compound & symmetry & system & method & remark & result & observed \\
\hline
NaCdAlP2 & P2/m & - & DFT (r2SCAN) & - & magnetic moment 0.00 μB/atom & - \\
NaLiCd2Al2F12 & P312 & - & a hybrid's calculation of manganese's light (HSE06 ΔSCF on r2SCAN+U's structure, scaled to measurement) & - & photon energy of Mn(II) emission 2.41 eV & - \\
Ga3Ge2Ni3 & R3m & - & RPA on RPBE's orbitals, for r2SCAN's lowest face & - & RPA surface energy 1.25 J m-2 & - \\
I2O15Zn8 & P-31m & - & DFT (r2SCAN) & - & magnetic moment 0.00 μB/atom & - \\
Zr3C2Sb2 & P-3m1 & (0001) surface & DFT (r2SCAN) & - & WF 4.89 eV & - \\
Co4Fe4Ti & I4/mmm & - & DFT (r2SCAN) & - & E_f -0.17 eV/atom & - \\
Ge2O6Si & P42/mnm & - & hybrid DFT (HSE06) & - & calculated Eg (direct) 4.82 eV; calculated band gap with SOC 4.82 eV; density 5.68 g cm⁻³; ΔE vs. competing phases 74 meV atom⁻¹ & - \\
CaNiO3 & Pnma & - & r2SCAN+U & - & shear modulus G 65 GPa; Young modulus 170 GPa & - \\
BCl12LiZr6 & R-3 & - & r2SCAN+rVV10 & - & magnetic moment 0.00 μB/atom & - \\
CaInNi5 & R-3m & - & DFT (r2SCAN) & - & E_f -0.15 eV/atom & - \\
Co8O9 & P3m1 & - & r2SCAN+U & - & E_f -1.10 eV/atom & - \\
Al2Ir3Li2Os3Sn3Ta5 & C2 & (201) surface & DFT (r2SCAN) & may be polar & E_surf 2.30 J m-2 & - \\
O11Zr6 & Pmm2 & - & DFT (r2SCAN) & - & V/N 11.9 Å³ per atom & - \\
CrO4V-III & - & - & r2SCAN+U & - & E_f -2.37 eV/atom & - \\
NbV3O10 & P21 & - & DFT (r2SCAN) & - & density 3.14 g cm⁻³; cohesive energy Ec 6.06 eV/atom & - \\
tetragonal beta-Bi2O3 & - & - & hybrid DFT (HSE06) & - & calculated band-gap energy 2.68 eV & band gap = 2.58 eV (β, tetragonal) \\
Ba2Cu2La2O15SrTi3 & Pma2 & - & r2SCAN+U & - & largest atom-resolved magnetic moment 0.63 μ_B; magnetisation μ0M 0.00 T; unsigned degree of spin polarisation at EF 0.00 %; FM stabilisation energy against the most favourable competing order -35 meV per magnetic atom & - \\
Ir6Zn & I4/mmm & - & DFT (r2SCAN) & - & magnetic moment 0.00 μB/atom & - \\
AsMn7O12Sb & Imma & - & r2SCAN+U & - & bulk modulus B 135 GPa & - \\
CsNb16Si4Te16 & P4/m & - & r2SCAN+rVV10 & - & magnetic moment 0.00 μB/atom & - \\
Hf4LiO39ScZr15 & P1 & - & G0W0 with spin-orbit coupling & - & calculated band-gap energy 2.70 eV & - \\
AgAs27IIn27 & R3 & - & HSEsol & - & V/N 27.6 Å³ per atom & - \\
Ca23O48PoW7Zr & P-1 & - & DFT (r2SCAN) & - & shear modulus G 68 GPa; Young modulus 175 GPa & - \\
low-temperature 4H-MnO3Sr & - & - & hybrid DFT (HSE06) & - & calculated band-gap energy 3.64 eV & MnO3Sr (4H hexagonal perovskite, P63/mmc): band gap = 2.5 eV (film, UV-Vis transmission) \\
Ba35GdGe15O4Si & Pm & - & DFT (r2SCAN) & - & density 5.08 g cm⁻³; ΔE vs. competing phases 52 meV atom⁻¹; cohesive energy Ec 3.58 eV/atom; total density of states (TDOS) at EF 0.00 per eV per atom & - \\
MoPd2 & P63/mmc & (0001) surface & RPBE & - & RPBE ΔE_ads(*H) 0.15 eV; OH adsorption energy (RPBE) 0.74 eV; RPBE adsorption energy of H relative to that of OH -0.59 eV & - \\
SrLaGa3O7 & Cmm2 & - & DFT (r2SCAN) & - & bulk modulus B 108 GPa & - \\
Ba6Mg19In4 & P1 & - & DFT (r2SCAN) & - & magnetic moment 0.03 μB/atom & - \\
As8Hf4O27 & P1 & - & derived from HSE06, and from the study of self-trapping (r2SCAN, with the carrier's self-interaction removed), with any spin-orbit correction & - & calculated band gap (including any spin-orbit correction) minus the self-trapped electron level depth 1.85 eV & - \\
Li5Cu3Te4 & P-43m & - & r2SCAN+rVV10 & - & density 5.32 g cm⁻³; cohesive energy Ec 3.25 eV/atom & - \\
B6Re5 & P63/mmc & - & DFT (r2SCAN) & - & density 14.89 g cm⁻³; ΔE vs. competing phases -2 meV atom⁻¹; cohesive energy Ec 7.20 eV/atom; total density of states (TDOS) at EF 0.28 per eV per atom & - \\
Al2O5Ti & C2/c & (10-1) surface & DFT (r2SCAN) & - & ionization energy 7.81 eV & - \\